- GaPSSe$_3$ (No. 1), +1% biaxial strain parallel to (001): PET-MAD-S 1.6 (machine-learned potential) atomic volume 26.0 Å3/atom
- SrCa$_2$S$_3$ (No. 164): PET-OMat-S+D3(BJ) (machine-learned potential) atomic volume 23.9 Å3/atom
- rutile tantalum dioxide (No. 136): DFT-PBEsol atomic volume 11.6 Å3/atom [experimental value: TaO2 (I41/a): volume 11.31 Å³/atom (diffraction)]
- Cd5SeTe4 (Imm2): DFT-PBEsol atomic volume 32.9 Å3/atom
- SrSnP (No. 129): DFT-r2SCAN atomic volume 28.7 Å3/atom
- Cu$_4$As (No. 87), +2.4% axial strain in the [110] direction: r2SCAN+D3(BJ) atomic volume 12.3 Å3/atom
- Al2AsSb (R3m): DFT-PBEsol atomic volume 25.9 Å3/atom
- Ga2PBi (P-4m2): DFT (LDA) atomic volume 24.8 Å3/atom
- TiVMoIr (No. 216): DFT-r2SCAN atomic volume 14.4 Å3/atom
- V$_2$GeN (No. 194): MS-PBEl atomic volume 11.6 Å3/atom
- Sc$_4$PSe$_3$ (No. 221), +1% biaxial strain parallel to (111): DFT (LDA) atomic volume 18.9 Å3/atom
- BeLi$_2$Br$_4$ (No. 121): SCAN+rVV10 atomic volume 25.2 Å3/atom
- AlBN$_2$ (No. 156), pressure: 2 GPa: AM05 atomic volume 8.1 Å3/atom
- Sr$_2$BiSbO$_6$ (No. 148): DFT-r2SCAN atomic volume 14.8 Å3/atom
- TeO2 (C2): DFT-r2SCAN (remark: doubtful: it relaxed to a cell whose proportions differ from the given one's by over 8%) atomic volume 15.7 Å3/atom [experimental value: TeO2 (P41212): volume 14.70 Å³/atom (diffraction)]
- Fr2TlInCl6 (Fm-3m): PBEsol+D3(BJ)-ATM+SOC atomic volume 31.9 Å3/atom